Simulation summary

Q: What does PBE give for cubic RbGeI3 (rubidium germanium triiodide) [Pm-3m, cubic] (at 0.5 gigapascals)?
A: The atomic volume is 42 Å³ per atom.
Experiment gives RbGeI3 (Pm-3m) at ambient pressure a volume of 43.07 Å³/atom (diffraction).

Task: estimate the PBEsol result for tetragonal CePtGa3 intermetallic [I-4m2, tetragonal].
Answer: formation enthalpy -0.7 eV atom⁻¹